Calculations on AgNi2VS4 in P-42m (+2.4% uniaxial strain along [110], other dimensions held) with r2SCAN yield a mean NN distance of 2.258 Å, a distance from nickel to the closest atom in its first coordination shell of 2.233 Å and a longest Ni–neighbour distance in the first coordination sphere of 2.239 Å.

Calculations on Nb3IrPd2 in P4/mmm with HSE06 yield a ΔHf of -0.48 eV per atom.

With LDA, we obtain for Bi1 Nb2 O8 Sb1 in I-4, tetragonal (remark: doubtful: it includes the strain energy of another functional's geometry) a ΔHf of -2.41 eV per atom.

With vdW-DF-cx, we obtain for Cu2 Sr1 Zn1 in R-3m, rhombohedral (remark: without LO-TO splitting) a highest-frequency Γ mode without LO–TO splitting of 223 1/cm.

With r2SCAN+D3(BJ), we obtain for Cu1 O2 S1 Si1 in Pmc2_1, orthorhombic (at 4 GPa) a density of electronic states g(E) within roughly 0.2 eV on either side of the Fermi level of 0.290 states/eV per atom and a spin polarisation of the electronic states near the Fermi level of -71.37 %.

Calculations on Al1 In7 Sb8 in F-43m, cubic with PBEsol yield a lowest Γ-point phonon frequency excluding acoustic modes (imaginary reported as negative) of 31.16 1/cm, an orientation-averaged phonon thermal conductivity at 300 K of 9.096 W/m-K and a mean phonon thermal conductivity κph at 300 K, excluding phonon-isotope scattering of 9.137 W/m-K.

Calculations on As1 Ga3 N2 in P3m1, trigonal (+2% (10-10) biaxial strain) with r2SCAN yield an average volume per atom of 15.0 Å³ per atom.

With HSE06, we obtain for Al1 Mg4 Sn1 in P4/mmm, tetragonal (remark: without LO-TO splitting) a highest-frequency Γ mode without LO–TO splitting of 269 1/cm.

With HSE06, we obtain for O6 Pd1 V2 in P-1, triclinic (lattice fixed to that of CuV2O6) a calculated band gap of 2.24 eV.

Calculations on Cd1 Cl1 I3 Rb2 in Immm, orthorhombic with LDA yield an average volume per atom of 37.4 Å³ per atom.

Calculations on Br1 Cl5 Ga1 Ge1 K1 in P1, triclinic with PBEsol yield a CBM effective mass of 0.92 m_0.

Calculations on B1 ZnO with PBEsol on HSE06 bands + spin-orbit coupling yield a mean mobility of electrons over crystal directions at 300 K of 409.9 cm²/Vs, a directionally averaged electron mobility in the plane of the applied strain at T = 300 K of 409.9 cm²/Vs and a mobility of electrons along the normal to the strained plane at T = 300 K of 409.9 cm²/Vs. As measured, ZnO (adamantine, P63mc) has an electron mobility of 200 cm²/(V s) (300 K, Hall mobility).

Calculations on Mo4 N3 in I4/mmm, tetragonal (lattice fixed to that of Nb4N3) with HSE06 yield a calculated band gap of 0.00 eV.

With DSH, we obtain for Cd3 Hg2 S5 in R3m, rhombohedral a calculated band gap of 1.41 eV.

Calculations on Cl4 Cu1 Ga1 in I-4, tetragonal with vdW-DF (remark: doubtful: it relaxed to a cell whose proportions differ from the given one's by over 8%; without LO-TO splitting) yield a highest-frequency Γ mode without LO–TO splitting of 325 1/cm.

With HSE06, we obtain for Al2 As3 Ga3 P2 in Cm, monoclinic a lattice constant a of 20.56 Å, a b-axis length of 3.957 Å, a unit-cell edge length c of 5.596 Å, a crystal density of 4.168 g/cm^3, a mean NN distance of 2.398 Å and a β (conventional cell) of 105.8 °.

With PBEsol, we obtain for Nb1 O8 Y1 Zr2 in I-4, tetragonal (remark: without LO-TO splitting) a highest-frequency Γ mode without LO–TO splitting of 771 1/cm.

With PBEsol, we obtain for BaLuO6Cl in P312 a lowest Γ-point phonon frequency excluding acoustic modes (imaginary reported as negative) of -43.19 1/cm.

With PET-OMat-S (machine-learned potential), we obtain for chalcopyrite CdGeP2 in I-42d, tetragonal (under uniaxial strain of -0.5% in the [001] direction) a lowest Γ-point phonon frequency excluding acoustic modes (imaginary reported as negative) of 62.41 1/cm.

With r2SCAN, we obtain for Pd1 Sn1 Zr1 in F-43m, cubic (+2% (111) biaxial strain) an average volume per atom of 22.0 Å³ per atom. In experiments on unstrained Pd1 Sn1 Zr1 (F-43m), the volume is 21.05 Å³/atom (diffraction).

With AM05, we obtain for Ag2 I4 Te1 in I4/m, tetragonal a Debye temperature (elastic) of 87.01 K.

With MACE-MPA-0 (machine-learned potential), we obtain for Hg2 Pb3 S3 Te2 in R3m, rhombohedral a ΔHf of -0.27 eV per atom.

Calculations on Cu3 Sn1 in P6_3/mmc, hexagonal (applied [1-100]–[11-20] shear of +1.5%) with PBEsol yield a strain energy Es of 0.139 meV atom⁻¹ and a tangential stress of 0.277 GPa.

Calculations on Al1 B2 In1 N4 in Pm, monoclinic with mTASK yield a calculated band gap of 3.14 eV.

Calculations on Si2 Sr1 Y1 Zn2 in P-3m1, trigonal with r2SCAN yield a c-axis resistivity scaling figure of merit (ρ0λ) of 142.3 10⁻¹⁶ Ω m².

Calculations on Pt2 S1 Se5 Ti1 in P3m1, trigonal with r2SCAN+D3(BJ) (remark: without LO-TO splitting) yield a highest-frequency Γ mode without LO–TO splitting of 325 1/cm.

Calculations on Al1 C2 Zr1 in P4/mmm, tetragonal with PBEsol yield an average volume per atom of 11.5 Å³ per atom.

Calculations on Ag2 Pd1 Y3 in C2/m, monoclinic with WC yield a calculated band gap of 0.00 eV.

With PBEsol, we obtain for K3 O1 Rb3 Se2 in Fmm2, orthorhombic a ΔHf of -1.01 eV per atom.

Calculations on Co3 Ta1 Ti4 in P4/mmm, tetragonal (ε = +1.6% along [110], all other strain components zero) with PBEsol (remark: without LO-TO splitting) yield a highest-frequency Γ mode without LO–TO splitting of 319 1/cm.

Calculations on InAl4N5 in I-4 with r2SCAN yield a B0 of 196 GPa.

With HSE06, we obtain for Ag1 Cd1 Sc2 in P4/mmm, tetragonal (lattice fixed to that of CdY2Ag) a calculated band gap of 0.00 eV.